| compound | symmetry | system | experiment | functional | cell volume per atom [A^3/atom] |
|---|---|---|---|---|---|
| Sr2ScAg3 | #123 | - | - | mBEEF | 26 |
| Ti2Au2C | #166 | - | - | r2SCAN meta-GGA | 15 |
| TiNb3 | #225 | - | - | PET-OMAD-S (machine-learned potential) | 17 |
| ordered Sn0.25Si0.75 | #187 | - | - | r2SCAN meta-GGA | 23 |
| Sr4SSe3 | Pmmm | - | - | DFT (PBEsol) | 29 |
| Mg2SiGeBi4 | I-4 | - | - | HSE06 hybrid DFT | 34 |
| Ag3Cu2 | Fmmm | - | - | HSE06 hybrid DFT | 15 |
| Mo2GaC MAX phase | P63/mmc | - | - | HSE06 hybrid DFT | 13 |
| Na2InRhCl6 | #146 | - | - | PET-OMat-S+D3(BJ) (machine-learned potential) | 25 |
| Hf3TiCN2 | #107 | - | - | HSE06 hybrid DFT | 13 |
| InGa2BSb3P | Cm | - | - | r2SCAN meta-GGA | 25 |
| SrSnP2O8 | #12 | - | SrSnP2O8 (C2/c): volume = 13.23 Å³/atom (293 K, diffraction) | r2SCAN meta-GGA | 13 |
| Mg3SSe2 | Immm | - | - | r2SCAN+rVV10 | 19 |
| SrCdH2O2F2 | #6 | - | - | SevenNet-0 (machine-learned potential) | 13 |
| WMo2STe3Se2 | Cm | -3% biaxial strain in the (001) plane | - | BEEF-vdW | 24 |
| TiPdAl | #189 | - | - | optB86b-vdW | 15 |